Simulation summary

* Hf2ZrS6 (R-3), (0001) biaxial strain, ε∥ = +2%, ε⊥ = 0: GW (G0W0 from PBE) calculated band gap 1.8 eV
* SnBiSbTe4, sheet, +2% uniaxial strain in its plane, at right angles to a shortest lattice vector: DFT-PBE calculated band gap 0.6 eV
* tausonite (STO), Pmmm initial structure: GW (G0W0 from PBE) calculated band gap 3.3 eV; vs experiment: band gap 3.2 eV (bulk)
* Cu2AuBi (F-43m): SCAN calculated band gap 0.0 eV
* Pb2TiNbO6 (Pmm2): r2SCAN+rVV10 calculated band gap 0.0 eV
* scheelite strontium tungstate, at 8 gigapascals: hybrid DFT (HSE06) calculated band gap 5.8 eV
* ZrMoN2 (R-3m), at 10 gigapascals: rSCAN calculated band gap 0.0 eV
* Sn4S5SeTe2 (Cm), +1.5% isotropic strain within the (010) plane: DFT-PBE calculated band gap 0.0 eV
* Ta3NbN4O4 (Cm), (001) biaxial strain, ε∥ = +3%, ε⊥ = 0: HSE06@PBE calculated band gap 3.2 eV
* CrCTe (Pmn21): DFT-PBE calculated band gap 0.0 eV
* BiSbSe3, sheet: DFT-PBEsol calculated band gap 0.5 eV
* Ti6BSn2 (P-62m): LAK calculated band gap 0.0 eV
* NbPtS2Se2 (P3m1): r2SCAN+rVV10 calculated band gap 0.0 eV
* W2MoSi6 (C222), -2.4% isotropic strain within the (010) plane: DFT (LDA) calculated band gap 0.0 eV
* Sc4Se3Te3 (P2/m): PBE+D3(BJ) calculated band gap 0.3 eV
* Sn4ZrGe3 (P3m1): HSE03 (remark: doubtful: the step to a band edge, which was taken from another method's bands, may not hold here) calculated band gap 0.4 eV
* CaF2 (P42/mnm), at 2.5 GPa: GW (G0W0 from PBE) calculated band gap 10.7 eV; vs experiment: CaF2 (Fm-3m) at ambient pressure: band gap 12.0 eV (298 K)
* tin arsenide (SnAs) (Fm-3m), lattice parameters set to SnP values: DFT (r2SCAN) calculated band gap 0.0 eV
* CsRbH2 (P4/mmm): DFT-PBE calculated band gap 2.4 eV
* Hg3AsSe4I (P63mc), at 3 gigapascals: HSE06@PBE calculated band gap 1.9 eV; vs experiment: Hg3AsSe4I (P63mc) at ambient pressure: band gap 2.13 eV (optical absorption)
* Pb7SiC8 (P3m1): optB88-vdW calculated band gap 0.0 eV
* KLaHf2O6 (Fm-3m): HSE06@PBE calculated band gap 4.9 eV
* Hf2WSiO8 (Pm): PW91 calculated band gap 0.0 eV
* YSc2Ga3N6 (P3m1): DFT (LDA) calculated band gap 0.7 eV
* CdSnBr6 (R3): DFT (LDA) calculated band gap 1.6 eV
* GeSiO4 (I-4), -2.4% biaxial strain in the (110) plane: PBE0@PBE calculated band gap 7.6 eV
* anatase titanium dioxide (I41/amd): LDA (VWN) calculated band gap 2.0 eV; vs experiment: band gap 3.17 eV (powder, 295 K, diffuse reflectance)
* YInGeMoS8 (I-4m2): SCAN calculated band gap 0.0 eV
* Mo2Se3Te (P3m1): DFT (r2SCAN) calculated band gap 0.7 eV; vs experiment: Mo2Se3Te (alloy, P63/mmc): optical gap 1.42 eV (1 layer, photoluminescence peak)
* NbNO (I41md), +2% [110] uniaxial strain, lateral dimensions fixed: HSE06@PBE calculated band gap 2.5 eV; vs experiment: NbNO (P21/c): band gap 2.1 eV (film)
* orthorhombic nickel germanide (Pnma), -0.75% isotropic strain within the (001) plane: vdW-DF calculated band gap 0.0 eV
* ScIn3O6 (R3), lattice parameters set to In3GaO6 values: DFT-PBEsol calculated band gap 2.4 eV